- TlLaSe2 (R-3m): r2SCAN+rVV10 hole mass (in the ab plane) 0.48 m_e, hole mass (along c) 0.26 m_e
- zinc nickel protactinium oxide (Zn₂NiPaO₆) (C2/c, No. 15): r2SCAN+U electrons per atom (filled shells, Pa 5f) 1.5, band centre from the Fermi level (filled shells, Pa 5f) -1.96 eV, electrons per atom (filled shells, O 2p) 4.9, band centre from the Fermi level (filled shells, O 2p) -2.69 eV
- CoNi₅Pt₆ intermetallic (Cmmm, No. 65): r2SCAN magnetisation 0.68 T, spin polarisation at Fermi level -62 %
- NH₄Ti(C₂O₄)₂·2H₂O (P6₄22, No. 181): r2SCAN+U+rVV10 electrons per atom (filled shells, C 2p) 1.4, band centre from the valence band top (filled shells, C 2p) -7.03 eV, electrons per atom (filled shells, O 2p) 4.7, band centre from the valence band top (filled shells, O 2p) -5.02 eV
- Pd2Si (I4/mmm): r2SCAN volume 15 Å³/atom; vs experiment: Pd2Si (P-62m): volume 13.94 Å³/atom (diffraction)
- Fe₃Pd₃Pt₂ intermetallic (Pmmm, No. 47): r2SCAN net moment 1.5 μB/atom
- Sr₃Ru₄Sn₄ intermetallic (I-43m, No. 217): r2SCAN nearest neighbours (Ru–Sn) 2.61 Å, nearest neighbours (Sr–Sn) 3.34 Å
- CaLaAu₂ intermetallic (Fm-3m, No. 225): r2SCAN elastic constant (C11) 98.4 GPa, elastic constant (C12) 51.8 GPa, elastic constant (C44) 21.6 GPa
- rubidium scandium oxide (Rb₃ScO₃) (C2/m, No. 12): r2SCAN mean Bader charge (Rb) 0.81 e, mean Bader charge (Sc) 1.91 e, mean Bader charge (O) -1.45 e
- CrPt₁₂Ga₃ intermetallic (P4/mmm, No. 123): r2SCAN net moment 0.0 μB/atom
- rubidium lead neptunium chloride (RbPb₂NpCl₈) (Pmmm, No. 47): r2SCAN+rVV10 sizes of spin moments (with spin-orbit coupling, Np) 3.62 μB, net spin moment (with spin-orbit coupling) 3.88 μB per formula unit
- struvite (NH₄MgPO₄·6H₂O): r2SCAN+rVV10 mean electron mass 0.52 m_e
- C₅H₆BrNO₄S (P2₁/c, No. 14): r2SCAN+rVV10 mean Bader basin volume (C) 9.2 Å³, mean Bader basin volume (H) 5.7 Å³, mean Bader basin volume (O) 17.0 Å³, mean Bader basin volume (N) 6.5 Å³, mean Bader basin volume (S) 6.8 Å³, mean Bader basin volume (Br) 35.8 Å³
- lanthanum manganese tin sulfide (La₆MnSn₂S₁₄) (P3, No. 143): r2SCAN shifted to the HSE06 gap refractive index at long wavelengths 2.50, electronic permittivity 6.23, refractive index at 589 nm 2.64, birefringence at long wavelengths 0.006, birefringence at 589 nm 0.007, Abbe number 12
- sodium yttrium plutonium selenide (Na₃YPu₂Se₆) (C2/m, No. 12): r2SCAN+rVV10 field gradient Vzz (Y) 0.86 ×10²¹ V/m², field gradient's asymmetry (Y) 0.21
- Sc2Rh4ZnIn (R-3m): r2SCAN absorption of a small sphere in water (400 to 700 nm) 18 μm²/μm³, absorption of a small sphere in water (700 to 1350 nm) 4.7 μm²/μm³